Computed values

Q: What does rev-vdW-DF2 give for LaZrSi (space group No. 129) (remark: doubtful: it includes the strain energy of another functional's geometry)?
A: The formation energy is -0.6 eV atom⁻¹.

Task: estimate the N12 result for Hg2Ge2Sb3As (space group C2).
Answer: formation energy 0.1 eV atom⁻¹

Task: estimate the AM05 result for Mg2YPd2 (space group No. 139).
Answer: formation energy -0.6 eV atom⁻¹

Task: estimate the HSE06 hybrid DFT result for Cu3AsS4 (space group P-43m).
Answer: formation energy -0.3 eV atom⁻¹
Measurements on Cu3AsS4 (Pmn21) find a formation enthalpy of -172.2 kJ/mol, or -0.2231 eV/atom (powder, 298 K, EMF).

Task: estimate the HSE06 hybrid DFT result for PbZnSeTe (space group No. 9).
Answer: formation energy -0.5 eV atom⁻¹

Task: estimate the r2SCAN meta-GGA result for ordered Mg0.75Cd0.25Te (space group No. 215).
Answer: formation energy -0.9 eV atom⁻¹

Q: What does PET-OMAD-S (machine-learned potential) give for GaAl2PN2 (space group No. 156)?
A: The formation energy is -0.6 eV atom⁻¹.

Task: estimate the r2SCAN meta-GGA result for Sc2AuAg3 (space group No. 99).
Answer: formation energy -0.5 eV atom⁻¹